Computed values

compound, symmetry, case, method, remark, calculated bandgap [eV], measured
Al2Ga5InN8, "Cm, monoclinic", -, PBE+D3(BJ), -, 1.67, -
Sn2Co3Mn3, "P4mm, tetragonal", +1.5% uniaxial strain along [100], GGA-PBEsol, not the ground state, 0.00, -
Sn2ZnCdO6, "R3, rhombohedral", on the lattice of MgZnSn2O6, GGA-PBE, -, 1.44, -
Ruddlesden-Popper Sr2TiO4, I4/mmm, at 15 GPa, GGA-PBE, -, 2.15, "Sr2TiO4 (Ruddlesden-Popper n=1 layered perovskite, tetragonal, I4/mmm) at ambient pressure: band gap = 3.33 eV (powder, UV-Vis diffuse reflectance)"